DFT results

We ran r2SCAN meta-GGA on NaScZrO4 [Pmc2_1] and found that its modulus of elasticity in shear is 70 GPa and its modulus of elasticity is 176 GPa.
When YHfNi [Cmcm] is calculated with r2SCAN meta-GGA, the formation energy from the elements is -0.2 eV/atom.
When Li2CuO2 [Immm] is calculated with r2SCAN+U, the modulus of elasticity in shear is 50 GPa and the modulus of elasticity is 129 GPa.
When Y2IrO6 [P21/c] is calculated with r2SCAN meta-GGA, the atomic volume is 13 Å3/atom.
We ran r2SCAN+U on CoIn2O4 [Fd-3m] and found that its largest local moment is 2.57 Bohr magnetons, its magnetization is 0.00 T and its energy of the lowest non-ferromagnetic order relative to the ferromagnetic state is -5 meV per magnetic atom.
We ran r2SCAN meta-GGA on Ruddlesden-Popper Ba2ZrO4 and found that its formation energy from the elements is -3.4 eV/atom.
As measured, P (plastic crystal phase) has a shear modulus of 1.8 GPa. As measured, P (white, I-43m) has a Young's modulus of 4.61 GPa. We ran r2SCAN+rVV10 on P [C2/m] and found that its modulus of elasticity in shear is 4 GPa and its modulus of elasticity is 10 GPa.
When the (112) facet of TiV5 [P-1] is calculated with DFT (PBEsol), the surface energy σ is 2.6 J m-2.
We ran r2SCAN meta-GGA on the (0001) facet of ilmenite-type NaNbO3 [R-3] and found that its valence band maximum below the vacuum level is 5.6 eV.
We ran AFQMC on cohesion (against r2SCAN) on CaMg2N2 [P-3m1] and found that its AFQMC correction to the cohesive energy is -0.11 eV/atom.
We ran r2SCAN+DMFT at 600 K with a fixed double counting on orthorhombic MnFeP (double counting: fixed, bands: r2scan, kelvin: 600) and found that its smaller of the magnetic-ion shares of the valence and conduction band edge states in DMFT, taken as 0 when no gap exists or a wide band sets it is 0.00 %.
We ran r2SCAN+rVV10 on In2TeS2 [Cc] and found that its bulk elastic modulus is 27 GPa.
We ran r2SCAN+U on V3MoO6 [Pna21] and found that its formation energy from the elements is -2.3 eV/atom.
We ran HSE06 hybrid DFT on ScInTe3 [Cmc2_1] and found that its theoretical smallest direct gap is 1.22 eV and its theoretical Eg^SOC is 0.75 eV.
Experiment gives Nb3Ir (Pm-3n) a volume of 16.92 Å³/atom (diffraction). When Nb3Ir [Pm-3n] is calculated with r2SCAN meta-GGA, the atomic volume is 17 Å3/atom.
When the (11-22) facet of Ni2Ga [P6_3/mmc] (ISPIN = 1) is calculated with r2SCAN meta-GGA, the work function is 4.6 eV.
We ran r2SCAN+rVV10 on the (100) facet of Sc4AsTe3 [I4/mmm] and found that its work function is 3.2 eV.
When Ba8Mn8O21 [Pm] is calculated with r2SCAN meta-GGA, the volumetric mass density is 5.99 g/cm3, the energy relative to competing phases is 0 meV/atom and the E_coh is 5.35 eV/atom.
We ran r2SCAN meta-GGA on the (130) facet of Sc4SiS2 [Cmc2_1] and found that its surface energy σ is 0.9 J m-2.
When BaAlF5 (P212121) is measured, the volume is 13.55 Å³/atom (diffraction). When BaAlF5 [P2_12_12_1] is calculated with r2SCAN meta-GGA, the atomic volume is 13 Å3/atom.
When ScSe5 [P2_1/c] is calculated with r2SCAN meta-GGA, the bulk elastic modulus is 17 GPa.
When TiTaSb [I4/mmm] is calculated with r2SCAN meta-GGA, the atomic volume is 20 Å3/atom.
When CeNi5 [P6/mmm] is calculated with r2SCAN meta-GGA, the modulus of elasticity in shear is 71 GPa and the modulus of elasticity is 187 GPa.
When the (011) surface of SrCaAl2Si2N6 [P1] is calculated with r2SCAN meta-GGA, the surface energy σ is 1.8 J m-2.
When TiV3O9 [P2_1] is calculated with r2SCAN+U (remark: the magnetic order is undecided), the largest local moment is 0.71 Bohr magnetons, the magnetization is 0.074 T and the energy of the lowest non-ferromagnetic order relative to the ferromagnetic state is 0.0 meV per magnetic atom.
When Al4CO4 [Cmc2_1] is calculated with G0W0@r2SCAN, the theoretical Eg,dir − Eg (G0W0, no excitonic effects) is 0.14 eV.
We ran r2SCAN meta-GGA on Mg2Al2Te2Se3 [P-3m1] and found that its formation energy from the elements is -1.1 eV/atom.
We ran r2SCAN meta-GGA on Ba4Ir2O9 [P-3m1] (remark: the magnetic order is undecided) and found that its magnetic moment per atom is 0.3 μ_B/atom.
Experimentally, V2O3 (R-3c) has a shear modulus of 81.2 GPa (α-Al2O3 type (trigonal), single crystal, 298 K, Hill average, ultrasonic pulse). We ran r2SCAN meta-GGA on corundum-type V2O3 [R-3c] and found that its modulus of elasticity in shear is 91 GPa and its modulus of elasticity is 237 GPa.
We ran r2SCAN meta-GGA on BaCaTe4 [I422] and found that its magnetic moment per atom is 0.0 μ_B/atom.
We ran r2SCAN+rVV10 on Cu3TaTe4 [P-43m] and found that its modulus of elasticity in shear is 25 GPa and its modulus of elasticity is 62 GPa.
As measured, MgO (Fm-3m) has a formation enthalpy of -601.7 kJ/mol (298.15 K, coarse-grained). We ran r2SCAN+rVV10 on MgO [Fm-3m] and found that its formation energy from the elements is -3.0 eV/atom.